{"compound": "Ga3 Mg5", "space_group": "No. 162", "method": "r2SCAN meta-GGA", "E_f [eV atom⁻¹]": 0.07}
{"compound": "Dy3 S6 Sc2", "space_group": "No. 12", "method": "DFT (PBEsol)", "G [GPa]": 53, "Young's modulus [GPa]": 131}
{"compound": "Cd1 Mg1 Pd2", "space_group": "No. 123", "method": "DFT (PBEsol)", "ρ(300 K) for 8 nm × 8 nm wire [μΩ·cm]": 13.2}
{"compound": "Ca2 O4 Ti1", "space_group": "No. 26", "method": "DD-r²SCANH", "calculated band gap [eV]": 4.84}
{"compound": "In2 Li1 Mo1 Zr2", "space_group": "No. 123", "method": "r²SCAN, with faces that a learned potential relaxed and DFT didn't", "E_f (5 nm NP, from slabs relaxed by MLIP, not DFT) [eV atom⁻¹]": -0.038}
{"compound": "Ba1 Mg2 Se3", "space_group": "No. 36", "method": "DFT (PBEsol)", "V/N [Å³/atom]": 30.9}
{"compound": "HfSe2 (hafnium(IV) selenide)", "space_group": "No. 166", "system": "temperature: 300", "method": "Boltzmann equation in PET-OMAD (on a structure that the potential relaxed and DFT didn't)", "average lattice thermal conductivity at room temperature from the Boltzmann transport equation with a machine-learned potential [W m-1 K-1]": 6.30, "κL along the highest-κL direction (BTE, MLIP, 300 K) [W m-1 K-1]": 9.10, "smallest eigenvalue of κ_lat (ML potential, phonon BTE, T = 300 K) [W m-1 K-1]": 0.80, "MLIP-based Boltzmann-transport lattice thermal conductivity anisotropy (highest/lowest direction) at room temperature": 11.22, "isotropic average of κl at room temperature in the absence of isotopic disorder (MLFF-based Boltzmann transport calculation) [W m-1 K-1]": 6.40, "mean frequency-normalised phonon linewidth at room temperature from MLIP-based Boltzmann transport [%]": 3.5}
{"compound": "Ta8Nb", "space_group": "I4/mmm", "method": "r2SCAN meta-GGA", "spectral width of the hyperbolic region [eV]": 0.00, "chroma C*": 11, "L*": 69, "colour coordinate a*": 10, "yellowness (b*)": -4, "minimum plasma frequency over polarization directions [eV]": 7.82}
{"compound": "paraguanajuatite (dibismuth triselenide)", "method": "r²SCAN+rVV10", "remark": "without LO-TO splitting", "highest-frequency Γ mode without LO–TO splitting [cm^-1]": 183, "lab value": "highest zone-centre phonon 178.2 cm⁻¹ (rhombohedral tetradymite, single crystal, 10 K, Raman scattering)"}
{"compound": "NaBeF3 (sodium trifluoroberyllate)", "space_group": "No. 4", "method": "r²SCAN+rVV10", "calculated band gap [eV]": 8.07}
{"compound": "F2 O3 Sc1 Ta1", "space_group": "No. 15", "method": "r2SCAN meta-GGA", "D_calc [g/cm^3]": 5.61, "decomposition energy ΔEd (compound minus competing phases) [meV atom⁻¹]": 105, "cohesive energy Ec [eV atom⁻¹]": 6.72}
{"compound": "S1 Te1 Ti1", "space_group": "No. 156", "method": "r²SCAN+D4", "net magnetic moment μ [Bohr magnetons per atom]": 0.00}
{"compound": "cubic CsGeI3", "space_group": "Pm-3m", "method": "r²SCAN+rVV10", "D_calc [g/cm^3]": 4.79, "decomposition energy ΔEd (compound minus competing phases) [meV atom⁻¹]": 10, "cohesive energy Ec [eV atom⁻¹]": 2.76}
{"compound": "C1 Ir1 Y1", "space_group": "No. 198", "method": "r2SCAN meta-GGA", "D_calc [g/cm^3]": 10.61, "cohesive energy Ec [eV atom⁻¹]": 6.79, "density of states at the Fermi level [per eV per atom]": 0.338}
{"compound": "Bi5 Hg2 Li5", "space_group": "No. 99", "method": "DFT (PBE)", "V/N [Å³/atom]": 24.5}
{"compound": "TaTeSe", "space_group": "C2/m", "method": "vdW-DF3-opt2", "E_f [eV atom⁻¹]": -0.57}
{"compound": "Al2 Be3 F14 Na2", "space_group": "No. 4", "method": "HSE06, on the structure from r²SCAN+rVV10", "high-frequency dielectric constant (HSE06)": 1.70}
{"compound": "Y4ScGaGe2", "space_group": "Cmcm", "method": "r2SCAN meta-GGA", "V/N [Å³/atom]": 24.7}
{"compound": "Ga2 In1 Se3", "space_group": "No. 1", "method": "r²SCAN+rVV10", "hole effective mass in the heaviest direction [m0]": 1.69, "separation ΔE between the top valence band and the next lower band at the hole band edge [eV]": 1.27, "minimum energy separation to the next conduction band for states near the CBM [eV]": 0.63, "smallest energy separation to the next band among states near the valence band maximum [eV]": 1.17, "magnitude of the exchange splitting of the conduction band edge [eV]": 0.00, "magnitude of the exchange splitting of the valence band edge [eV]": 0.00}
{"compound": "Ba1 K1 O6 Sb2", "space_group": "No. 225", "method": "r²SCAN+rVV10", "E_f [eV atom⁻¹]": -2.05}
{"compound": "Cu1 H1 Sc1", "space_group": "No. 129", "method": "DFT (PBEsol)", "net magnetic moment μ [Bohr magnetons per atom]": 0.00}
{"compound": "P8 S1 Sn9", "space_group": "No. 139", "system": "(110) surface plane", "method": "DFT (PBEsol)", "surface energy σ [J/m²]": 0.48}
{"compound": "Sc5S4", "space_group": "P-3m1", "method": "DFT (PBEsol)", "net magnetic moment μ [Bohr magnetons per atom]": 0.00}
{"compound": "Co3B", "space_group": "Pnma", "system": "compare: mixture", "method": "DFT-LDA", "LDA equilibrium volume [Å³/atom]": 8.73, "LDA formation energy [eV atom⁻¹]": -0.240, "maximum local magnetic moment (LDA) [μB]": 1.06, "lab value": "volume 9.54 Å³/atom (diffraction)"}